Simulation summary

According to PET-OMat-S (machine-learned potential), Fe2InO4 (R-3m, no. 166) (-1.5% biaxial strain in the (0001) plane) has a mean atomic volume of 12.3 Å^3/atom.

At the HSE06@PBE level, Sb2Se2Te (R-3m, no. 166) shows a computed smallest valence-to-conduction band gap at the same k-point of 0.505 eV.

At the PBE level, MgCo6Ge6 (P6/mmm) shows a total magnetic moment per atom of 0.00 μB/atom.

According to PBEsol, PtPdNi2Ge4 (Pm, no. 6) (-2% biaxial strain in the (001) plane) has an E_strained − E_unstrained of 8.906 meV/atom and a ⟨σ∥⟩ (tension positive) of -4.808 GPa.

At the PBE level, A15 Cr3Ga (on the lattice of V3Ga) shows a total magnetic moment per atom of 0.00 μB/atom.

According to PBE, IrNiSi2 (Pmn21, no. 31) (+3% biaxial strain in the (001) plane) has a density of electronic states g(E) within roughly 0.2 eV on either side of the Fermi level of 0.205 states/eV per atom, an E_strained − E_unstrained of 22.98 meV/atom and a ⟨σ∥⟩ (tension positive) of 8.727 GPa.

At the PBEsol level, rock-salt TiN (Fm-3m) shows a mean atomic volume of 9.3 Å^3/atom. Experiment gives TiN (Fm-3m) a volume of 9.51 Å³/atom (diffraction).

At the r2SCAN level, Ge3Si7 (Cm) (+4.5% shear strain between [001] and [010]) shows a computed smallest valence-to-conduction band gap at the same k-point of 1.104 eV.

According to LDA, tetragonal scheelite NaO4I has an effective mass of electrons of 0.51 m₀.

At the PBEsol level, Ga2Te5 (I4/m, no. 87) shows a direction-averaged hole mass mh (harmonic mean) of 0.280 m₀.

According to PBEsol, ScGaN2 (R-3m, no. 166) (-1.5% uniaxial strain along [0001]) has a direction-averaged hole mass mh (harmonic mean) of 0.643 m₀.

At the RPBE level, AuCrS2 (P-3m1, no. 164) (on the lattice of AuCrSe2) shows a total magnetic moment per atom of 0.75 μB/atom.

According to PW91, PbMnSe2 (I41/amd, no. 141) has a total magnetic moment per atom of 0.00 μB/atom.

According to SevenNet-l3i5 (machine-learned potential), WAg (Cmmm) has a mean atomic volume of 16.5 Å^3/atom.

According to PET-OMat-S (machine-learned potential), Cu6STeCl2 (C2, no. 5) has a bulk elastic modulus of 63 GPa.

According to LDA, PtZnSn2 (P-3m1, no. 164) has an a of 4.273 Å, a unit-cell parameter c of 5.111 Å, a density of 10.23 g/cm³ and an average nearest-neighbor distance of 2.642 Å.

According to PBE, PbCaF4 (R-3m, no. 166) has a direction-averaged hole mass mh (harmonic mean) of 4.436 m₀.

At the PBE+D3(BJ) level, Al2S2Se (P-3m1, no. 164) shows a mean atomic volume of 22.0 Å^3/atom.

According to PBE, Si2Ge (P63/mmc) has a mean atomic volume of 16.6 Å^3/atom.

At the r2SCAN level, SrCuSb (P63/mmc) (-1% uniaxial strain along [0001]) shows a mean atomic volume of 26.0 Å^3/atom.

At the r2SCAN+rVV10 level, NaPb3 (P4/mmm, no. 123) (-2.25% biaxial strain in the (110) plane) (remark: doubtful) shows a density of electronic states g(E) within roughly 0.2 eV on either side of the Fermi level of 0.466 states/eV per atom, a mean Fermi speed of 6.172 10⁵ m/s and an E_strained − E_unstrained of 4.157 meV/atom.

At the PBEsol level, Li3Co2NiO6 (C2/m, no. 12) (+1.6% biaxial strain in the (001) plane) shows a mean atomic volume of 8.2 Å^3/atom.

According to SCAN, ZrMoSi2 (R-3m, no. 166) has an enthalpy of formation of -0.21 eV per atom.

At the PET-OMAD-S (machine-learned potential) level, a 2D sheet of CdBr2 shows an average two-dimensional elastic modulus E2D of 23.71 N/m.

At the MACE-MPA-0 (machine-learned potential) level, CuIn2Te4 (I-4, no. 82) shows a Hill shear modulus of 9.76 GPa, a Young's modulus (Voigt–Reuss–Hill average) of 25.48 GPa, a C11 of 28.34 GPa, a C12 of 18.65 GPa, a C13 of 17.97 GPa and a C33 of 31.48 GPa.

At the PET-OMat-S+D3(BJ) (machine-learned potential) level, In8TeSSe6 (R3m) shows an enthalpy of formation of -0.47 eV per atom.

According to r2SCAN, NiSe (R3m, no. 160) has a density of electronic states g(E) within roughly 0.2 eV on either side of the Fermi level of 0.511 states/eV per atom.

According to mBJ, Mg3Y2As4 (P-43m, no. 215) has a direction-averaged hole mass mh (harmonic mean) of 0.608 m₀.

At the r2SCAN level, KBiZr2O6 (C2/m, no. 12) (-0.75% biaxial strain in the (010) plane) shows an E_strained − E_unstrained of 0.984 meV/atom and a ⟨σ∥⟩ (tension positive) of -1.149 GPa.

At the PET-MAD-S 1.6 (machine-learned potential) level, Ga2TeSe (P4/mbm) shows an enthalpy of formation of -0.36 eV per atom.

According to MACE-MPA-0 (machine-learned potential), Sr2LaTaO6 (Pmm2, no. 25) (at 2 GPa) has a mean atomic volume of 17.1 Å^3/atom.

According to rigid-ion Morse (force field), MgZnSi4O10 (Amm2) (remark: doubtful: it relaxed to a cell whose proportions differ from the given one's by over 8%) has a mean atomic volume of 10.0 Å^3/atom.